DFT results

rhombohedral Ca₄Pt₄SiGe₃ in R3
functional: r2SCAN
formation energy: -0.98 eV/atom

chalcopyrite ZnSnN2 in I-42d, (110) surface, 8.4 Å film
functional: PBEsol
surface energy: 1.62 J/m2

monoclinic WSb₂S (110) surface in C2/m, 12.5 Å film
functional: PBEsol
work function: 4.49 eV

monoclinic SbTeBr in C2/m, Bi replacing Te, 1 in 12
functional: HSE06+D3(BJ)
calculated widest gap near the Fermi level: 0.803 eV
calculated gap between filled and empty levels: 0.020 eV
net spin moment of the cell: 0.999 μB
largest spin moment on one atom: 0.173 μB

monoclinic TaSn₃S₄Se₄ in P2/m
functional: r2SCAN+D3(BJ)
density of states within about 0.4 eV of the Fermi level: 0.162 states/eV per atom

tetragonal Ta₄VC₅ in I4/mmm
functional: r2SCAN
lattice constant a: 3.126 Å
lattice constant c: 22.04 Å

InGa3N3As in Cm, (010) surface, 7.0 Å film
functional: HSE06
electron affinity: 4.11 eV

orthorhombic Mg₁₄NiSn in Amm2
functional: HISS
density of states within about 0.4 eV of the Fermi level: 0.315 states/eV per atom

orthorhombic In₃GaSe₄ in Pmm2, Hg replacing Ga, 1 in 4
functional: rev-vdW-DF2
remark: doubtful: the moment doesn't fit the electron count, so bands are partly filled on this k-mesh
calculated gap between filled and empty levels: 0.000 eV

MgAu8Al2 in C2/m
functional: PET-OMAD-S (machine-learned potential)
remark: without LO-TO splitting
highest zone-center phonon frequency: 269 cm-1

monoclinic H₂MnAsO₅ in C2/c, neutral As on the Mn site, 36-atom cell
functional: HSE06
remark: not the ground state
mean outward shift of the defect site's first shell of neighbours: 0.141 Å
largest shift of a host atom: 0.157 Å

TiMo2Ge6 in C222
functional: r2SCAN-L
density of states within about 0.4 eV of the Fermi level: 0.405 states/eV per atom

hexagonal MnCuGa (112̄0) surface in P6̄m2, 8.1 Å film
functional: AM05
density of states within about 0.2 eV of the Fermi level: 0.710 states/eV per atom
spin polarisation near the Fermi level: -47.03 %
largest spin moment on one atom: 3.346 μB

tetragonal TiMo₈ (110) surface in I4/mmm, 13.3 Å film
functional: vdW-DF3-opt1
remark: doubtful: it includes the strain energy of another functional's geometry
surface energy: 3.10 J/m2

orthorhombic GeSi₂ in Fmmm, Ga replacing Ge (next to 2 Ge and 2 Si), 1 in 12
functional: HSE06
calculated widest gap near the Fermi level: 0.382 eV
calculated gap between filled and empty levels: 0.000 eV

monoclinic Ba₂CuP₂O₈ in C2/m
functional: HSE06
remark: not the ground state
lattice constant a: 12.19 Å
lattice constant b: 5.146 Å
lattice constant c: 6.929 Å
density: 4.190 g/cm³
mean distance to the nearest neighbour: 1.735 Å
β of the conventional cell: 105.5 °
experiment: a = 12.138, b = 5.123, c = 6.868 Å (monoclinic, powder X-ray diffraction, on the paper's own axes)

rhombohedral Ir₂RhCoAl₄ in R3̄m, Ge replacing Al (next to 6 Al, 3 Co, 4 Ir and 1 Rh), 1 in 16
functional: PBEsol+DMFT
largest lasting moment of a d shell in the paramagnet: 0.452 μB
largest instantaneous moment of a d shell: 1.386 μB

tetragonal Mg₅Zn₄ (100) surface in I4/mmm, 17.5 Å film
functional: HSE06
work function: 3.61 eV

rhombohedral Ag₃Cu₃Al in R3m, In replacing Ag (site 3 of 3), 1 in 12
functional: PBEsol
density of states within about 0.4 eV of the Fermi level: 0.295 states/eV per atom

monoclinic MnCoPdAu₆ in Cm
functional: HSE06
formation energy: -0.21 eV/atom

InSnSb in R3m, (11-20) surface, 4.2 Å film
functional: mBEEF
remark: doubtful: it includes the strain energy of another functional's geometry
surface energy: 0.35 J/m2

TaPt in Pmma, neutral Pt-on-Ta antisite (site 1 of 2), 24-atom cell, Ta-rich
functional: HSE06
remark: doubtful: it includes the strain energy of another functional's geometry
formation energy: 2.06 eV

Mg6In2N in Fm-3m, (111) surface, 5.1 Å film
functional: LDA
remark: doubtful
density of states within about 0.2 eV of the Fermi level: 0.455 states/eV per atom

tetragonal Zr₄TiN₅ (110) surface in I4/m, 5.0 Å film
functional: HSE06
density of states within about 0.2 eV of the Fermi level: 0.366 states/eV per atom